PBE+D3 run on B1 calcium monotelluride finished: theoretical energy band gap = 1.4 eV; vs measured: optical gap = 4.1 eV
SevenNet-l3i5 (machine-learned potential) run on Al7GaN8 (P3m1), under biaxial strain of -0.75% in the (0001) plane finished: mean atomic volume = 11 Å³ per atom
PW91 run on FeYAsS (P4/nmm), spins alternating (001) planes finished: N(E) within ~0.4 eV of EF = 0.594 states/eV per atom, maximum local spin moment = 1.852 μB
HSE06 run on WS3 (tungsten(VI) sulfide) (P4/ncc) finished: theoretical lowest direct band-gap energy E_dir = 1.419 eV
GGA-PBE run on Ru3MnO8 (C2/m), +3% biaxial strain in the (001) plane, other dimensions held finished: mean distance to the closest neighbouring atom = 1.979 Å, shortest O–X distance (X in the first shell) = 1.973 Å, longest O–X distance (X = first-shell neighbor) = 2.037 Å
GGA-PBE run on AgCl (F-43m), +2% uniaxial strain along [110] (remark: doubtful) finished: orientationally averaged electronic relative permittivity εr,∞ = 3.762, long-wavelength refractive index n∞ averaged over polarisation directions = 1.940; vs measured: unstrained AgCl (Fm-3m): electronic permittivity = 3.97; unstrained AgCl (chlorargyrite, Fm-3m): refractive index = 2.096 (at 486 nm)
GGA-PBEsol run on Ti5CN4 (C2/m) finished: shortest Ti–X distance (X in the first shell) = 2.088 Å, longest Ti–X distance (X = first-shell neighbor) = 2.133 Å
rVV10 run on PbSc2Te4 (R-3m) (remark: without LO-TO splitting) finished: ω_max(Γ) = 223 cm^-1
HSE06 run on WMoSTe3 (P3m1), -2.4% biaxial strain in the (0001) plane finished: theoretical energy band gap = 0.9 eV
rev-vdW-DF2 run on Ge2SSe (Pmn2_1), under biaxial strain of +0.8% in the (010) plane finished: E_strain = 0.716 meV/atom, half-trace of the in-plane stress tensor (compression negative) = 0.750 GPa
GGA-PBEsol run on GaInS2, two-dimensional structure, under an in-plane biaxial strain of -1% (remark: doubtful) finished: E_vac − E_CBM = 4.0 eV
PBE+D3(BJ) run on ZnMgBr4 (P2/m) finished: average nearest-neighbor distance at the 3-coordinate Br site = 2.648 Å